DFT results

compound  symmetry  case  functional  average volume per atom [Å³ per atom]  lab value
BaSr2Cu4  Immm  -  HISS  28  -
InAlAsSb  P4/mmm  -  HSE12  23  -
Au4Ag  I4/m  -  SOGGA  17  -
EuAu$_{3}$Ga  I4mm  -  DFT-r2SCAN  21  -
NiAgGa$_{4}$  P4/mmm  -1% uniaxial strain along [001]  DFT-PBEsol  17  -
Ta$_{2}$InSe$_{2}$S$_{2}$  Cm  -  PET-OMat-S (machine-learned potential)  24  -
W$_{2}$Pt$_{2}$S$_{3}$Se$_{5}$  Pm  -  r²SCAN+rVV10  21  -
TaMoRh$_{2}$  P4/mmm  at 2.5 GPa  DFT-r2SCAN  15  -
Y$_{5}$Te$_{7}$  C2/m  -  DFT-r2SCAN  32  -
BiS$_{2}$ (bismuth disulfide)  C2/m  -  rev-vdW-DF2  27  -
Cu2MoTe4  I-42m  -  rVV10+U  29  -
CdV$_{2}$O$_{6}$ (cadmium metavanadate)  Amm2  -  OFR2  17  CdV2O6 (C2/m): volume = 12.01 Å³/atom (diffraction)
TaNbAs2  Imm2  -1.2% biaxial strain in the (001) plane  DFT-PBEsol  17  -
NiCoAl$_{4}$  P3m1  -  PET-OMat-S (machine-learned potential)  14  -
Pb$_{2}$TiO$_{4}$  I4/mmm  at 3 GPa  TM  14  -
VPd$_{2}$  Immm  +2% biaxial strain in the (010) plane  DFT-r2SCAN  14  unstrained VPd2 (Immm): volume = 14.18 Å³/atom (diffraction)
VO$_{2}$ (vanadium(IV) oxide)  Fmm2  -  rVV10  11  VO2 (P21/c): volume = 9.79 Å³/atom (diffraction)
C$_{13}$H$_{6}$F$_{3}$I$_{2}$N  P2$_{1}$2$_{1}$2$_{1}$  at 4 GPa  DFT (LDA)  11  C13H6F3I2N (P212121) at ambient pressure: volume = 13.91 Å³/atom (120 K, diffraction)
Pb$_{2}$HfSnO$_{6}$  Fm$\bar{3}$m  -  SevenNet-l3i5 (machine-learned potential)  14  -
orthorhombic-I ZrO2  Pbca  +0.8% biaxial strain in the (001) plane  PET-OMAD-S (machine-learned potential)  11  unstrained ZrO2 (P21/c): volume = 11.73 Å³/atom (298 K, diffraction)
AlBN2  Pmm2  at 4 GPa  r²SCAN+rVV10  10  -
MoNi$_{5}$  P$\bar{6}$2m  -  DFT-PBEsol  11  -
ZrTi$_{3}$S$_{8}$  P2/m  -  HSE06+D3  21  -
La$_{2}$RhPdB$_{2}$N$_{2}$  P$\bar{4}$m2  -  DFT-PBEsol  14  -